How well do first-principles methods describe KTeOF3 (P21)?

### Volume
| source | value | notes |
|---|---|---|
| lab | 20.70 Å³/atom | diffraction |
| DFT-r2SCAN | 19.19 Å³/atom | calculated |